Task: estimate the SevenNet-0 (machine-learned potential) result for Ru9Hg3BC2 (space group P-3m1).
Answer: atomic volume 14.3 A^3/atom

Q: What does GGA-PBEsol give for tetragonal TlS (space group I4/mcm)?
A: The atomic volume is 25.3 A^3/atom.
When TlS (I4/mcm) is measured, the volume is 25.76 Å³/atom (diffraction).

Task: estimate the GGA-PBEsol result for zinc-blende ZnSe (space group F-43m).
Answer: atomic volume 23.0 A^3/atom
In the lab, it shows a volume of 22.55 Å³/atom (diffraction).

Task: estimate the GGA-PBEsol result for α-MoB2 (space group P6/mmm).
Answer: atomic volume 8.6 A^3/atom
When it is measured, the volume is 8.36 Å³/atom (diffraction).

Q: What does MACE-MPA-0 (machine-learned potential) give for CeSn3 (space group Pm-3m)?
A: The atomic volume is 26.1 A^3/atom.
Experiment gives it a volume of 26.14 Å³/atom (diffraction).

Task: estimate the PBEsol+D3(BJ) result for SnSSe (space group Cm).
Answer: atomic volume 22.9 A^3/atom

Q: What does PBE+D3(BJ) give for HfPtS2Te2 (space group Pm)?
A: The atomic volume is 23.1 A^3/atom.

Q: What does r2SCAN meta-GGA give for Ru2Si (space group Pnma)?
A: The atomic volume is 13.0 A^3/atom.

Q: What does GGA-PBE give for Nb2Se3 (space group P21/m)?
A: The atomic volume is 20.6 A^3/atom.
Experiment gives it a volume of 20.02 Å³/atom (diffraction).

Task: estimate the GGA-PBE result for AlIn5WO12 (space group P1).
Answer: atomic volume 12.3 A^3/atom

Task: estimate the GGA-PBE result for In3GaAs4 (space group P3m1).
Answer: atomic volume 28.2 A^3/atom

Q: What does GGA-PBEsol give for Sn2ZnO3 (space group C2/m)?
A: The atomic volume is 16.0 A^3/atom.

Task: estimate the GGA-PBEsol result for YInAl4N6 (space group Cm).
Answer: atomic volume 12.1 A^3/atom

Task: estimate the GGA-PBE result for Na4Li2CdCl8 (space group I4/mmm).
Answer: atomic volume 22.8 A^3/atom

Q: What does GGA-PBE give for Ca2MgP2O8 (space group R-3m)?
A: The atomic volume is 11.3 A^3/atom.

Task: estimate the GGA-PBE result for tetragonal SrTiO3 (space group I4/mcm).
Answer: atomic volume 12.2 A^3/atom
Experiment gives it a volume of 11.84 Å³/atom (diffraction).